First-principles data

Ga2AlAs3 in P3m1, Ga-site Si (site 1 of 2), 1 out of 8 | MACE-MPA-0 (machine-learned potential) | substitution energy E_sub 0.81 eV
Zr2As3PS12 in Pm | DFT-PBEsol | conduction-band effective mass 0.78 m0
ZrRuN2 in R-3m, (11-20) surface, 6.6 Å thick | DFT-PBE | surface energy σ 2.56 J m⁻²
beta-AuSe in C2/m, Se-site P, 1 out of 18 | PBE+D3 (remark: doubtful: it includes the strain energy of another functional's geometry) | substitution energy E_sub 0.52 eV
Cs2HF in R-3m | PET-MAD-S 1.6 (machine-learned potential) | lowest optical phonon frequency at Γ (imaginary shown as negative) 45.63 1/cm
ZrN in P63/mmc, Zr-site Hf, 25% Hf doping | DFT (LDA) | density of states within about 0.4 eV of the Fermi energy 0.288 states/eV per atom
CdMnTe2 in R3m, (11-20) surface, 4.6 Å thick | vdW-DF2 (remark: not the ground state) | E_vac − E_VBM 4.82 eV
WTiSe4 in Pmma | r2SCAN+D3(BJ) | calculated bandgap energy 0.00 eV
Ba2GeSi, thin film exposing the (010) face, ~8 Å thick, indexed on the ordered crystal's axes, outermost Si replaced by Pb | DFT-PBEsol | electron work function 3.15 eV
SnGe4C in Cm | DFT-PBEsol | formation enthalpy 0.44 eV per atom
PtSeTe in P3m1 | PBE+D3(BJ) | density of states within about 0.4 eV of the Fermi energy 0.328 states/eV per atom
RuNiGe4 in R-3m, (11-20) surface, 4.1 Å thick | DFT (r2SCAN) (remark: doubtful: it includes the strain energy of another functional's geometry) | surface energy σ 0.99 J m⁻²
Ir2Ni in P-3m1 | DFT-PBE | unit-cell parameter a 2.700 Å | unit-cell edge length c 6.404 Å | mass per unit volume 18.20 g/cm3 | mean NN distance 2.599 Å | minimum atomic pair distance r_min 2.599 Å
NiSi, thin film exposing the (100) face, thickness of about 8 Å, with substitution of the outermost Si by Ge | DFT (LDA) | electron work function 4.68 eV
MgO, (001) surface, 6.4 Å thick | SCAN | E_vac − E_VBM 5.47 eV [expt.: MgO (Fm-3m): ionisation energy = 6.7 eV (MIES)]
Si5CGe4 in R3m, (11-20) surface, 3.8 Å film | DFT-PBEsol | E_vac − E_VBM 5.08 eV
InAlNSb in P3m1 | PET-OMAD-S (machine-learned potential) | compression modulus 68 GPa
Al5BN6 in P-62m | rVV10 | compression modulus 94 GPa
TiMo5 in P2/m, (100) surface, 8.2 Å film | DFT-PBE | electron work function 3.32 eV
LiCaN in Pnma, neutral missing Ca atom, 24-site supercell | DFT (r2SCAN) | average outward breathing displacement of the defect's nearest neighbours -0.411 Å | largest displacement of a host atom 2.297 Å
BeSiCTe in R3m, sheet, 4 layers | r2SCAN+D3(BJ) (remark: doubtful) | electron work function 4.94 eV
baddeleyite TiO2 | DFT-PBE | cell volume per atom 10.0 Å³/atom [expt.: volume = 8.68 Å³/atom (diffraction)]
Pt6Ag5Au in I4/mmm | EAM (force field) | compression modulus 158 GPa
Sn2Si3CGe4 in Imm2, (010) surface, 4.0 Å film | DFT-PBEsol (remark: doubtful) | density of states within about 0.2 eV of the Fermi energy 0.349 states/eV per atom